Calculated properties

C₄H₆N₄O₃S₂ (P1̄, #2), at 3 GPa by HSE06+D3 → lattice constant a 5.054 Å, lattice constant b 8.535 Å, lattice constant c 8.845 Å, density 2.071 g/cm³, mean distance to the nearest neighbour 1.219 Å, shortest distance from H to its first shell of neighbours 1.021 Å; vs measured: C4H6N4O3S2 (P-1): a = 5.282, b = 8.929, c = 9.352 Å (single crystal, 100 K, single-crystal X-ray diffraction, on the paper's own axes)
Gd₃AlO (P4̄m2, #115), at 3 GPa by PBEsol → lattice constant a 4.674 Å, lattice constant c 4.677 Å, density 8.366 g/cm³, mean distance to the nearest neighbour 2.530 Å, shortest distance from Al to its first shell of neighbours 3.301 Å, longest distance from Al to its first shell of neighbours 3.311 Å
C₈H₁₄O₄ (P1, #1) by rVV10 → lattice constant a 5.587 Å, lattice constant b 6.156 Å, lattice constant c 6.499 Å, density 1.375 g/cm³, mean distance to the nearest neighbour 1.104 Å, shortest distance from C to its first shell of neighbours 1.097 Å
Ca₂HfNb₃Ir₄ (C222, #21) by r2SCAN → lattice constant a 6.314 Å, lattice constant b 10.49 Å, lattice constant c 6.316 Å, density 10.37 g/cm³, mean distance to the nearest neighbour 2.733 Å, shortest distance from Hf to its first shell of neighbours 2.647 Å